KTe (P63/mmc): theory against experiment

### Lattice constant c
| source | value | notes |
|---|---|---|
| DFT-HSE06 | 12.48 Å | calculated |
| DFT-r2SCAN | 12.38 Å | calculated |
| expt. | 12.339 Å | diffraction |

### Lattice constant a
| source | value | notes |
|---|---|---|
| DFT-r2SCAN | 5.605 Å | calculated |
| DFT-HSE06 | 5.626 Å | calculated |
| expt. | 5.654 Å | diffraction |

### Volume
| source | value | notes |
|---|---|---|
| r²SCAN+rVV10 | 40.61 Å³/atom | calculated |
| DFT (LDA) | 37.56 Å³/atom | calculated |
| optPBE-vdW | 42.32 Å³/atom | calculated |
| DFT-PBEsol | 40.03 Å³/atom | calculated |
| DFT-PBE | 43.14 Å³/atom | calculated |
| DFT-r2SCAN | 42.1 Å³/atom | calculated |
| Hartree-Fock | 49.12 Å³/atom | calculated |
| DFT-HSE06 | 42.75 Å³/atom | calculated |
| PET-OMat-S (machine-learned potential) | 42.91 Å³/atom | calculated |
| expt. | 42.70 Å³/atom | diffraction |